DFT results

Crystal; Symmetry; System; Theory; Remark; Top optical phonon [cm-1]; measured
Cs2AgAuTe2; P-6m2; -1% strain applied along the [0001] axis; BEEF-vdW; without LO-TO splitting; 115; -
NaCu3SSe; P3m1; -; DFT-PBEsol; without LO-TO splitting; 416; -
MgSc2HfO6; R-3; -; DFT-PBEsol; without LO-TO splitting; 651; -
TiMnCoSn; F-43m; -; DFT-PBEsol; without LO-TO splitting; 267; -
Zn5S3SeTe; R3m; -; DFT-PBEsol; without LO-TO splitting; 327; -
MoAlB4; P6/mmm; -2.4% uniaxial strain along [1-100]; DFT-r2SCAN; without LO-TO splitting; 960; -
Mg3Sc4Zr; P4/mmm; -; DFT-PBEsol; without LO-TO splitting; 260; -
InGaSTe; P-3m1; -0.5% biaxial strain in the (0001) plane; rVV10; without LO-TO splitting; 251; -
Sc6AlN7; Immm; (001)-plane biaxial strain: +1.6%; DFT-PBEsol; without LO-TO splitting; 674; -
MgCdZn2Se4; R3m; -; MACE-MPA-0 (machine-learned potential); without LO-TO splitting; 286; -
Cs2LiInCl6; P-3m1; +1.5% uniaxial deformation along [1-100], cell otherwise fixed; PET-OMat-S (machine-learned potential); without LO-TO splitting; 308; unstrained Cs2LiInCl6 (R-3m): highest zone-centre phonon = 321 cm⁻¹ (powder, Raman)
ScAuTe3; Cmc2_1; -; r2SCAN+D3(BJ); without LO-TO splitting; 234; -
Ba4GeS5; I4; P = 2 GPa; DFT-r2SCAN; without LO-TO splitting; 302; -
Cs3Na3P2; R-3m; -; PET-OMat-S (machine-learned potential); without LO-TO splitting; 280; -
Mg2Pb3S5; R-3m; -; PET-OMat-S (machine-learned potential); without LO-TO splitting; 319; -
ordered Si0.1Ge0.9; I-4m2; +1.6% strain applied along the [110] axis; DFT-PBEsol; without LO-TO splitting; 384; -